Computed values

rhombohedral Ag (R-3m) by PBEsol -> volume per atom 16.7 Å3/atom [experiment: Ag (Fm-3m): volume = 17.05 Å³/atom (293 K, diffraction)]
orthorhombic NbMo$_{2}$VO$_{8}$ (Pmmm), external pressure of 12 GPa by PBEsol (remark: doubtful) -> volume per atom 10.3 Å3/atom
BaZrS3 (P63/mmc) by r²SCAN -> volume per atom 25.8 Å3/atom
orthorhombic AuCoGe$_{2}$ (Pmn2$_{1}$), [100] axis strained uniaxially by -1.5% by PBE -> lattice parameter a 3.586 Å, lattice constant b 5.783 Å, c-axis length 6.171 Å, D$_{calc}$ 10.41 g/cc, average nearest-neighbor distance 2.446 Å, shortest Au–neighbor distance in the first coordination shell 2.484 Å
monoclinic Ga$_{4}$SbP$_{3}$As$_{2}$ (Cm) by PBEsol -> shortest Ga–neighbor distance in the first coordination shell 2.347 Å, longest Ga bond length in the first coordination shell 2.487 Å
ZnCl$_{2}$, 2D form, isotropic in-plane strain of +2% by PBE -> IP 7.97 eV
triclinic Ge$_{2}$SiCN$_{4}$O$_{2}$ (P1) by r²SCAN -> m$_{h}$* (harmonic average over directions) 1.633 m_0
monoclinic W$_{2}$InNaO$_{8}$ (P2) by PBEsol0 -> calculated bandgap energy 5.31 eV